Computed values

When ordered AlSe$_{0.5}$S$_{0.5}$ (space group P$\bar{6}$m2) is calculated with PBE+D3(BJ), the a-axis length is 3.636 Å and the c lattice constant is 15.99 Å.
When fluorite-type Al$_{2}$Cu is calculated with GGA-PBEsol, the a-axis length is 5.731 Å.
We ran PBE+D3(BJ) on W2MoS4Se2 (space group Cm) and found that its a-axis length is 12.40 Å, its b-axis length is 3.196 Å, its c lattice constant is 9.604 Å, its calculated density is 7.655 g/cc, its mean NN distance is 2.430 Å and its lattice parameter β (conventional cell) is 121.3 degrees.
When Cl$_\text{S}$ (site 2 of 5) in ordered Cd$_{0.4}$Hg$_{0.2}$Zn$_{0.4}$S (space group Cm) (sublattice concentration 1/15) is calculated with GGA-PBE, the a-axis length is 7.151 Å, the b-axis length is 4.084 Å, the c lattice constant is 17.00 Å, the mean dopant-site bond length (CN = 4) is 2.864 Å and the lattice volume change on a per-atom basis is 3.237 %.
We ran GGA-PBEsol on Sn$_\text{Sb}$ in GaSb (gallium antimonide) (sublattice concentration 1/16) and found that its a-axis length is 6.108 Å, its mean dopant-site bond length (CN = 4) is 2.603 Å and its lattice volume change on a per-atom basis is -0.203 %.
When Sb$_\text{Bi}$ (next to 6 Se) in laitakarite (Bi$_{4}$Se$_{3}$) (space group R$\bar{3}$m) (sublattice concentration 1/16) is calculated with PBE+D3(BJ), the a-axis length is 4.270 Å, the c lattice constant is 39.33 Å, the mean dopant-site bond length (CN = 6) is 2.933 Å and the lattice volume change on a per-atom basis is -0.582 %.
When Cr$_\text{Mn}$ in MnS$_{2}$ (manganese disulfide) (space group Fd$\bar{3}$m) (Cr doping level: 25%) is calculated with GGA-PBEsol, the a-axis length is 9.344 Å, the mean dopant-site bond length (CN = 6) is 2.327 Å and the lattice volume change on a per-atom basis is -0.958 %.
We ran GGA-PBE on Ga$_\text{Si}$ (site 3 of 5) in SnSi$_{5}$C$_{6}$ (space group P3m1) (Ga doping level: 5%) and found that its a-axis length is 3.188 Å, its c lattice constant is 15.76 Å and its lattice volume change on a per-atom basis is 0.798 %.
We ran PBE+D3(BJ) on CuC$_{2}$N$_{2}$S$_{2}$ (space group P$\bar{1}$) (remark: not the ground state) and found that its a-axis length is 3.869 Å, its b-axis length is 5.456 Å, its c lattice constant is 6.018 Å, its calculated density is 2.514 g/cc, its mean NN distance is 1.406 Å and its average interlayer spacing is 5.922 Å. In experiments on CuC2N2S2 (P-1), a = 3.916, b = 5.656, c = 6.068 Å (triclinic chain structure, 295 K, synchrotron powder XRD, on the paper's own axes) and the density is 2.356 g/cm³.
We ran r²SCAN on Al$_\text{Ge}$ (site 2 of 5) in ordered Ge$_{0.9}$Si$_{0.1}$ (space group I$\bar{4}$m2) (sublattice concentration 1/27) and found that its a-axis length is 3.992 Å, its c lattice constant is 28.34 Å, its mean dopant-site bond length (CN = 4) is 2.456 Å and its lattice volume change on a per-atom basis is 0.393 %.
We ran GGA-PBE on W6Mo (space group R-3) and found that its a-axis length is 11.91 Å, its c lattice constant is 2.751 Å, its calculated density is 17.68 g/cc, its mean NN distance is 2.751 Å and its closest atom–atom distance is 2.751 Å.
We ran PBE+D3(BJ) on Si substituting for Se in Se (space group P3121) (1 in 27) and found that its a-axis length is 4.022 Å, its c lattice constant is 5.054 Å, its mean dopant-site bond length (CN = 2) is 2.424 Å and its lattice volume change on a per-atom basis is -3.368 %.